First-principles data

## Eu3In2P4 [#58]
vdW-DF3-opt2 results
volume: 24.3 Å³ per atom
experiment: volume 25.59 Å³/atom (90 K, diffraction)

## helvite (Be3Mn4Si3O12S)
HSE06 results
computed least direct gap: 4.77 eV

## sanmartinite (ZnWO4), on the r2SCAN structure
RPA results
energy of formation: -2.08 eV per atom
experiment: formation enthalpy -294.6 kcal/mol, or -2.129 eV/atom (sanmartinite, 298 K)

## rock-salt CaO [Fm-3m]
r2SCAN+D3 results
computed band gap: 4.20 eV
experiment: band gap 6.9 eV (direct, from optical data)

## face-centered cubic Au
r2SCANh results
lattice constant a: 4.119 Å
experiment: a = 4.079 Å (298 K)

## B1 KF
revPBE results
TO phonon at Γ: 141 cm⁻¹
experiment: zone-centre TO phonon 190 cm⁻¹ (cubic)

## tetragonal CaWO4
r2SCAN+D3 results
isotropic shear modulus: 39.3 GPa
isotropic Young's modulus: 103 GPa
isotropic Poisson's ratio: 0.306
elastic constant C11: 159 GPa
elastic constant C12: 71.3 GPa
elastic constant C13: 49.2 GPa
experiment: shear modulus 37.23 GPa (tetragonal, 293 K, Hill average of single-crystal elastic constants), Young's modulus 96 GPa, Poisson's ratio 0.31 (tetragonal, 293 K, Hill average of single-crystal elastic constants), C11 143 GPa (single crystal, 293 K), C12 63.5 GPa (300 K, ultrasound velocities), C13 50.4 GPa (single crystal, 293 K)

## orthorhombic SrHfO3 [#62]
PBE0 results
lattice constant a: 5.801 Å
lattice constant b: 8.166 Å
lattice constant c: 5.764 Å
experiment: a = 5.765, b = 8.134, c = 5.752 Å (powder, neutron diffraction, on the paper's own axes)